Simulation summary

HfTiS4 in P3m1, V substituting for Ti, 1 in 4 / DFT-LDA (remark: doubtful: it includes the strain energy of another functional's geometry) / substitutional energy 1.8 eV
Cs2MnS2 in No. 72 / DFT (PBE) / volume 34 Å3/atom; vs observed: volume = 33.54 Å³/atom (diffraction)
tetragonal BaO2 in I4/mmm, (001) surface, 3.5 Å film / PW91 / surface energy σ 0.3 J/m2
ZrTiGe2Si2 in No. 22, neutral Zr-on-Ge antisite defect (ZrGe), calculated in a cell of 36 atoms / DFT (PBE) / mean outward relaxation of the nearest neighbours around the defect 0.051 Å / greatest distance moved by any host atom 0.233 Å
HfZr2N3 in P-3m1 / PET-MAD-S 1.6 (machine-learned potential) / compression modulus 212 GPa
RuRhAl2 in No. 123, (110) face, d_slab = 6.3 Å / BLYP (remark: doubtful: it includes the strain energy of another functional's geometry) / surface energy σ 1.5 J/m2
NaLiNb2O6 in R3, Ti substituting for Nb (site 1 of 2), 25% Ti / DFT (PBE) / net spin magnetisation per cell 0.998 μ_B / highest spin magnetic moment among all atomic sites 0.151 μ_B
wurtzite ZnSe in P63mc, (10-10) surface, 7.0 Å film / DFT (PBE) / surface energy σ 0.3 J/m2; vs observed: ZnSe (F-43m): surface energy = 0.6 J/m² ((110) face, fracture energy, fracture experiments)